{"formula": "tetragonal LaVO4 (110)", "case": "film thickness 10.5 Å", "xc": "HSE06", "theoretical band gap [eV]": 4.41, "measured": "LaVO4 (P21/c): optical gap 3.4 eV (roughly, from a Tauc plot that assumes an indirect gap, at room temperature, by diffuse reflectance, on a polycrystal)"}